| crystal | symmetry | system | method | bulk modulus K [GPa] | lab value |
|---|---|---|---|---|---|
| tetragonal zirconia | - | - | PET-OMat-S+D3(BJ) (machine-learned potential) | 180 | ZrO2 (ZrO2 type, 7-coordinated, P21/c): bulk modulus = 210 GPa |
| TaC (tantalum carbide) | F-43m | - | GGA-PBEsol | 238 | TaC (rock salt, Fm-3m): bulk modulus = 283 GPa (single crystal, from measured single-crystal elastic constants) |
| WZr3Hf3N7 | I4mm | - | PET-OMAD-S (machine-learned potential) | 261 | - |
| B2 NiAl | Pm-3m | on the lattice of IrAl | GGA-PBEsol | 93 | unstrained NiAl (Pm-3m): bulk modulus = 158 GPa |
| Sc5InN6 | C2/m | - | PET-MAD-S 1.6+D3(BJ) (machine-learned potential) | 199 | - |
| In4PAsSb2 | Cm | - | MACE-MPA-0 (machine-learned potential) | 46 | - |
| Ge3S2Se | P-3m1 | - | r2SCAN meta-GGA | 66 | - |
| SnGe2SiO8 | Pmmm | - | rigid-ion Morse (force field) | 269 | - |
| AlYSc4N6 | C2/m | - | SevenNet-l3i5 (machine-learned potential) | 190 | - |
| MnTiPb2O6 | P4/mmm | - | SevenNet-l3i5 (machine-learned potential) | 155 | - |
| Al2InAs3 | P3m1 | - | GGA-PBEsol | 66 | - |
| Mo3Ag | Pm-3n | - | GGA-PBE | 223 | - |
| BP (boron phosphide) | P63/mmc | - | GFN1-xTB (tight binding) | 76 | BP (F-43m): bulk modulus = 173 GPa |
| BeCd3S2Se2 | P3m1 | - | MACE-MPA-0 (machine-learned potential) | 54 | - |
| CdPbI4 | P3m1 | - | PET-OMat-S+D3(BJ) (machine-learned potential) | 15 | - |
| B2 RuZr | Pm-3m | - | PET-OMat-S (machine-learned potential) | 180 | - |
| wurtzite aluminum arsenide | P63mc | on the lattice of GaAs | r2SCAN meta-GGA | 78 | unstrained AlAs (zincblende, F-43m): bulk modulus = 74 GPa |
| Hg3InGa2C3 | P-62m | - | PET-MAD-S 1.6 (machine-learned potential) | 85 | - |
| InScO3 | R-3c | - | SevenNet-0 (machine-learned potential) | 145 | - |
| Al3SbAs2 | P3m1 | - | GGA-PBEsol | 64 | - |
| Co4GeSi3 | P21 | - | PET-OMat-S (machine-learned potential) | 196 | - |
| CdBeSeS | Pmm2 | - | SevenNet-l3i5 (machine-learned potential) | 63 | - |
| Zr4VC5 | R-3m | - | PET-MAD-S 1.6 (machine-learned potential) | 217 | - |
| Nb5As6 | P63/mcm | - | PET-OMat-S (machine-learned potential) | 86 | - |